Calculated properties

3R-calcium disilicide, 4 GPa by r2SCAN meta-GGA → calculated energy band gap 0.0 eV [expt.: CaSi2 (3-layer polytype, R-3m) at ambient pressure: band gap = 0 eV (metallic, no gap)]
fluorite-type CoSi2 (Fm-3m) by r2SCAN meta-GGA → softest optical mode frequency at q = 0 (negative if unstable) 339.2 cm^-1, e-ph coupling constant 0.386, electron mean free path (EMFP) at 300 K 11.11 nm
CaSb<sub>2</sub>Zn<sub>2</sub> (P-3m1, no. 164), 6 GPa by DFT (PBEsol) → V/N 22 Å³/atom [expt.: CaSb2Zn2 (P-3m1) at ambient pressure: volume = 25.50 Å³/atom (diffraction)]
niningerite (magnesium monosulfide), [110] axis strained uniaxially by -3% by DFT (PBEsol) → polycrystalline longitudinal elastic wave velocity v<sub>l</sub> 7.649 km s⁻¹, transverse sound velocity v<sub>t</sub> of the polycrystalline aggregate 4.577 km s⁻¹, θ<sub>D</sub> from elastic constants 585.5 K
B<sub>2</sub>NP (P3m1, no. 156) by DFT (PBEsol) → softest optical mode frequency at q = 0 (negative if unstable) 266.3 cm^-1
beta-GaHO<sub>2</sub> by DFT (PBEsol) → arithmetic mean of the Voigt and Reuss shear moduli 103.6 GPa, aggregate Young's modulus Y (VRH) 256.6 GPa, ν<sub>VRH</sub> 0.238, polycrystalline longitudinal elastic wave velocity v<sub>l</sub> 7.434 km s⁻¹, transverse sound velocity v<sub>t</sub> of the polycrystalline aggregate 4.358 km s⁻¹
Ga<sub>2</sub>InSb<sub>3</sub> (I-4m2, no. 119) by DFT (PBEsol) → V/N 31 Å³/atom
CTiW (P3m1, no. 156) by r2SCAN meta-GGA (remark: without LO-TO splitting) → highest-frequency Γ mode without LO–TO splitting 677 cm^-1